Ge5C3 [No. 215]
functional: r2SCAN+D3(BJ)
atomic volume: 14 A^3/atom

D022 Al3Ti, under uniaxial strain of -0.8% in the [110] direction
functional: PET-OMat-S (machine-learned potential)
atomic volume: 16 A^3/atom

Al8P3As5 [Cm], Cm order with 46% unlike pairs
functional: PET-MAD-S 1.6 (machine-learned potential)
atomic volume: 22 A^3/atom

NbVRb2O6 [No. 225]
functional: LDA
atomic volume: 12 A^3/atom

GaTh [No. 62], under uniaxial strain of +0.75% in the [001] direction
functional: PBEsol
atomic volume: 25 A^3/atom
measured: unstrained GaTh (Pnma): volume = 25.58 Å³/atom (diffraction)

MoWTa [No. 38]
functional: r2SCAN
atomic volume: 16 A^3/atom

enargite Cu3AsS4, (001) biaxial strain, ε = +1.5%
functional: PBE+D3(BJ)
atomic volume: 18 A^3/atom
measured: unstrained Cu3AsS4 (Pmn21): volume = 18.46 Å³/atom (diffraction)

NiPtSi4 [No. 166], pressure: 2.5 GPa
functional: PET-MAD-S 1.6 (machine-learned potential)
atomic volume: 14 A^3/atom